Computed values

double perovskite Ba₂CoWO₆ by r²SCAN0 → net magnetic moment μ 0.3 Bohr magnetons per atom; vs measured: saturation moment per atom = 0.21 μB (in a saturating field, 1.6 K, pulsed-field magnetization)
FeB-type LaSi [Pnma] by PBE → net magnetic moment μ 0.0 Bohr magnetons per atom
rock-salt niobium(IV) carbide [Fm3̄m] by PBEsol → net magnetic moment μ 0.0 Bohr magnetons per atom
zinc-blende manganese monosulfide by RPBE (remark: in its own antiferromagnetic order) → net magnetic moment μ 0.0 Bohr magnetons per atom
CrB [Cmcm] by PBE0 → net magnetic moment μ 0.0 Bohr magnetons per atom
uranium tetraboride (UB₄) [P4/mbm] by r²SCAN+rVV10 (remark: in its own antiferromagnetic order) → net magnetic moment μ 0.0 Bohr magnetons per atom
spessartine (Mn₃Al₂Si₃O₁₂) by BEEF-vdW (remark: in its own antiferromagnetic order) → net magnetic moment μ 0.0 Bohr magnetons per atom
cubic Laves phase HfCo₂ by rVV10 → net magnetic moment μ 0.0 Bohr magnetons per atom
AlB2-type vanadium diboride [P6/mmm] by HSEsol → net magnetic moment μ 0.0 Bohr magnetons per atom
C15 LaPt2 [Fd-3m] by HSEsol → net magnetic moment μ 0.0 Bohr magnetons per atom
Heusler Ru₂MnGa by r²SCAN0 (remark: in its own antiferromagnetic order) → net magnetic moment μ 0.0 Bohr magnetons per atom
manganese tetraboride (MnB₄) [P2₁/c] by PBE+D3 → net magnetic moment μ 0.0 Bohr magnetons per atom
USi2 [I41/amd] by r²SCAN+D4 → net magnetic moment μ 0.8 Bohr magnetons per atom
MgFe2O4 [Imma] by rVV10 → net magnetic moment μ 0.0 Bohr magnetons per atom; vs measured: MgFe2O4 (spinel, Fd-3m): saturation moment per atom = 0.157 μB
uranium trisilicide (USi₃) [Pm3̄m] by r²SCAN+D3 (remark: in its own antiferromagnetic order) → net magnetic moment μ 0.0 Bohr magnetons per atom
Heusler Cu₂NiSn by revPBE → net magnetic moment μ 0.0 Bohr magnetons per atom
TaMn₂ Laves phase by r²SCAN+D4 (remark: in its own antiferromagnetic order) → net magnetic moment μ 0.0 Bohr magnetons per atom
neodymium nickel boride Nd₃Ni₁₃B₂ [P6/mmm] by RPBE (remark: in its own antiferromagnetic order; 4f moments left out) → net magnetic moment μ 0.0 Bohr magnetons per atom; vs measured: Nd3Ni13B2 (phase not stated): saturation moment per atom = 0.381 μB (4.2 K, at 9 T)
orthorhombic perovskite sodium manganese trifluoride by B3LYP (remark: in its own antiferromagnetic order) → net magnetic moment μ 0.0 Bohr magnetons per atom
GdAlO3 perovskite [Pnma] by AM05 (remark: in its own antiferromagnetic order) → net magnetic moment μ 0.0 Bohr magnetons per atom
Ti3GeC2 [P63/mmc] by HSE06 → net magnetic moment μ 0.0 Bohr magnetons per atom
β-pyrochlore KOs₂O₆ by revPBE+D3 → net magnetic moment μ 0.0 Bohr magnetons per atom
C15 HfV₂ by PBEsol → net magnetic moment μ 0.0 Bohr magnetons per atom
pyrochlore ytterbium titanate by r²SCAN+D3 → net magnetic moment μ 0.2 Bohr magnetons per atom
intermetallic TiFe [Pm3̄m] by r²SCAN0 → net magnetic moment μ 0.2 Bohr magnetons per atom
cubic iron disulphide by revPBE → net magnetic moment μ 0.0 Bohr magnetons per atom
C15 LaRh2 [Fd-3m] by vdW-DF3-opt2 → net magnetic moment μ 0.0 Bohr magnetons per atom
intermetallic Zr₂Ga [I4/mcm] by BLYP → net magnetic moment μ 0.0 Bohr magnetons per atom
intermetallic GdPt₂ [Fd3̄m] by RPBE (remark: in its own antiferromagnetic order) → net magnetic moment μ 0.0 Bohr magnetons per atom; vs measured: saturation moment per atom = 2.26 μB
orthorhombic thulium orthoferrite by BLYP (remark: in its own antiferromagnetic order; 4f moments left out) → net magnetic moment μ 0.0 Bohr magnetons per atom
NaFeO2 [Pna21] by BLYP (remark: in its own antiferromagnetic order) → net magnetic moment μ 0.0 Bohr magnetons per atom; vs measured: NaFeO2 (R-3m): saturation moment per atom = 1.25 μB (in a saturating field, pulsed-field magnetization to 25 T)
Ti3SiC2 [P63/mmc] by AM05 → net magnetic moment μ 0.0 Bohr magnetons per atom